Computed values

Formula & Symmetry & observed & Functional & Mean atomic volume [Å³ per atom] \\
\hline
Na2SnI2Cl2 & Cmmm & - & PET-OMat-S (machine-learned potential) & 33.5 \\
LiAgHgSnS3Te & P1 & - & SG4 & 24.9 \\
Au$_{5}$Cu$_{3}$ & Amm2, No. 38 & - & PBEsol & 15.0 \\
BeCN$_{2}$ & I$\bar{4}$2d, No. 122 & - & HSE06 & 9.5 \\
NbTaBi$_{2}$O$_{8}$ & P2, No. 3 & - & r²SCAN & 13.3 \\
RhSb$_{3}$Se$_{6}$S$_{2}$ & C2/m, No. 12 & - & rev-vdW-DF2 & 24.3 \\
RuTiSi & P$\bar{6}$2m, No. 189 & RuTiSi (Ima2): volume = 14.16 Å³/atom (diffraction) & PBEsol & 14.0 \\
Cs2KRbHg2Te2 & P4222 & - & MACE-MPA-0 (machine-learned potential) & 42.4 \\
Mg$_{3}$SrBa$_{2}$O$_{6}$ & C2, No. 5 & - & r²SCAN & 16.4 \\
Al$_{4}$CoTi & Amm2, No. 38 & - & MACE-MPA-0 (machine-learned potential) & 14.6 \\
Li4Tl2ICl5 & I-42m & - & r²SCAN & 25.0 \\
Pt$_{2}$Te & P6$_{3}$/mmc, No. 194 & - & r²SCAN & 19.6 \\
Hf$_{3}$N & P6$_{3}$22, No. 182 & - & r²SCAN & 17.4 \\
VTiNb$_{2}$S$_{8}$ & Cmmm, No. 65 & - & r²SCAN & 19.5 \\
Mo$_{4}$VGe$_{3}$ & I4/mcm, No. 140 & - & PET-MAD-S 1.6 (machine-learned potential) & 14.7 \\
ZrO & C2/m, No. 12 & ZrO (Fm-3m): volume = 12.33 Å³/atom (diffraction) & PBEsol & 13.2 \\